First-principles data

When orthorhombic Sn2GeSiO8 (Pmmm) is calculated with DFT-HSE06, the computed E_gap is 2.99 eV.
When the (111) facet of cubic Ta3Cu (Pm-3m) (9.3-Å-thick slab) is calculated with DFT-PBEsol, the average nearest-neighbour interatomic distance is 2.787 Å, the distance between the top and bottom atomic planes of the slab is 6.863 Å and the shortest interatomic distance d_min is 2.770 Å.
When the (11-20) facet of rhombohedral PbSiC2 (R3m) (8.5-Å-thick slab) is calculated with DFT-PBEsol, the E_surf is 1.36 J/m^2.
When Pb substituting for Zr (next to 6 N) in HfZr2CN2 (P3m1) (1 in 8) is calculated with PET-OMat-S (machine-learned potential), the substitution energy is 6.45 eV.
We ran DFT-PBE on N-site O (next to 2 Ru and 4 V) in tetragonal VRuN (I-4m2) (1 out of 10) and found that its substitution energy is -1.42 eV.
We ran DFT-r2SCAN on the (001) surface of Ti3O5 (Cmcm) (9.7 Å film) and found that its density of states within about 0.2 eV of the Fermi energy is 0.441 states/eV per atom.
When the neutral H interstitial in tetragonal HfZrSi2O8 (I-4m2) (calculated in a cell of 36 atoms) is calculated with r²SCAN+D3(BJ) (remark: doubtful: the moment doesn't fit the electron count, so bands are partly filled on this k-mesh), the computed widest band gap in the vicinity of the Fermi level is 5.224 eV and the computed highest occupied to lowest unoccupied eigenvalue gap is 0.000 eV.
We ran DFT-PBEsol on the (11-20) facet of rhombohedral La2IrAgSb2 (R3m) (9.5-Å-thick slab) and found that its electron affinity χ is 3.45 eV.
When a free-standing 2D crystal of trigonal MnCl3 (P3_212) (2-layer stack) is calculated with rVV10 (remark: not the ground state), the average nearest-neighbour interatomic distance is 2.289 Å, the separation of the outermost nuclei along the surface normal is 8.611 Å and the avg. interlayer spacing is 5.789 Å.
We ran DFT-PBE on the (001) facet of cristobalite-type GeO2 (P4_12_12) (7.3-Å-thick slab) and found that its electron affinity χ is 5.97 eV.
When the (10-10) facet of trigonal AuCuSn2 (P-3m1) (14.7-Å-thick slab) is calculated with DFT-PBEsol, the workfunction is 4.33 eV.
When a free-standing 2D crystal of r-BN (R3m) (1L) is calculated with DFT (LDA), the E_vac − E_VBM is 6.08 eV.
When a neutral Al vacancy (14-fold site) in tetragonal IrCo2Ni3Al6 (I4/mmm) (24-site supercell, all Δμ = 0 relative to the elemental phases) is calculated with DFT-PBE, the formation enthalpy is 2.55 eV.
In the lab, TiPdGe (P-62m) shows a = 6.603, c = 3.7 Å (X-ray diffraction). We ran DFT-PBE on hexagonal TiPdGe (P-62m) and found that its length of lattice vector a is 6.653 Å, its lattice parameter c is 3.724 Å, its ρ is 7.919 g/cm³, its average nearest-neighbour interatomic distance is 2.583 Å and its shortest interatomic distance d_min is 2.498 Å.
We ran r²SCAN+D3(BJ) on a free-standing 2D crystal of tetradymite Bi2Te2S (2-layer stack) and found that its average nearest-neighbour interatomic distance is 3.015 Å, its separation of the outermost nuclei along the surface normal is 17.20 Å and its avg. interlayer spacing is 10.17 Å.
We ran DFT-PBEsol on monoclinic Cs2HfS3 (P2_1/m) and found that its length of lattice vector a is 8.266 Å, its cell length b is 3.856 Å, its lattice parameter c is 10.81 Å, its ρ is 5.248 g/cm³, its average nearest-neighbour interatomic distance is 2.761 Å and its interaxial angle β in the conventional cell is 97.09 deg.
We ran MACE-MPA-0 (machine-learned potential) on the (100) surface of YRu2P2 (I4/mmm) (8.0 Å film) and found that its E_surf is 1.67 J/m^2.
We ran DFT (LDA) on the (010) facet of orthorhombic WMo2 (Cmmm) (13.2-Å-thick slab) and found that its workfunction is 4.96 eV.
When a neutral Te interstitial in Cd2Sb2Te5 (P-3m1) (36-atom cell) is calculated with r²SCAN+D3(BJ), the computed highest occupied to lowest unoccupied eigenvalue gap is 0.000 eV.
We ran r²SCAN+rVV10 on a neutral Ti-on-Mo antisite in TiMoN2 (P-6m2) (36-atom cell) and found that its density of states within about 0.4 eV of the Fermi energy is 0.321 states/eV per atom.
We ran DFT-PBE on Mo substituting for W (site 2 of 4) in W4Ge3Si5 (Cm) (1 in 12) and found that its density of states within about 0.4 eV of the Fermi energy is 0.176 states/eV per atom.
We ran DFT-PBEsol on the (11-20) facet of rhombohedral CSi3 (R3m) (6.8-Å-thick slab) and found that its density of states within about 0.2 eV of the Fermi energy is 0.334 states/eV per atom.
We ran DFT (LDA) on a free-standing 2D crystal of monoclinic WSSe (C2/m) (1L) and found that its E_vac − E_VBM is 5.60 eV.
When monoclinic BiSb3Se2Te4 (Cm) is calculated with MACE-MPA-0+D3(BJ) (machine-learned potential), the G_Hill is 17.81 GPa, the VRH-averaged elastic modulus E is 45.44 GPa and the ν_VRH is 0.276.
We ran MACE-MPA-0 (machine-learned potential) on orthorhombic TiSi (Cmmm) and found that its volume per atom is 14.4 Å³ per atom.
In experiments on the (110) surface of ZnTe (F-43m), the ionisation energy is 5.76 eV ((110) face). When the (110) surface of ZnTe (F-43m) (4.4 Å film) is calculated with DFT-PBE, the E_vac − E_VBM is 5.40 eV.
We ran DFT-r2SCAN on the (110) facet of tetragonal NbP (I4_1md) (3.5-Å-thick slab) and found that its workfunction is 4.23 eV.
When orthorhombic FeNiB2 (Pmn2_1) is calculated with DFT-PBEsol (remark: doubtful), the density of states within about 0.2 eV of the Fermi energy is 0.286 states/eV per atom.
We ran DFT-PBEsol on the (001) facet of monoclinic IrCoGe2 (P2_1) (14.4-Å-thick slab) and found that its average nearest-neighbour interatomic distance is 2.396 Å, its distance between the top and bottom atomic planes of the slab is 12.77 Å and its shortest interatomic distance d_min is 2.320 Å.
We ran rigid-ion Morse (force field) on tetragonal BaSrZrSnO6 (I4/mmm) and found that its volume per atom is 14.2 Å³ per atom.
When Al substituting for Ru in LaSc2RuO6 (R3) (1 in 4) is calculated with DFT-PBEsol, the length of lattice vector a is 5.420 Å, the lattice parameter c is 14.44 Å, the mean distance between the dopant and its 6 nearest neighbours is 1.969 Å and the lattice volume change on a per-atom basis is -0.916 %.
We ran PET-MAD-S 1.6+D3(BJ) (machine-learned potential) on a sheet of InGaS2 (R3m) (1 layer) and found that its cleavage energy E_cl is 0.31 J/m^2.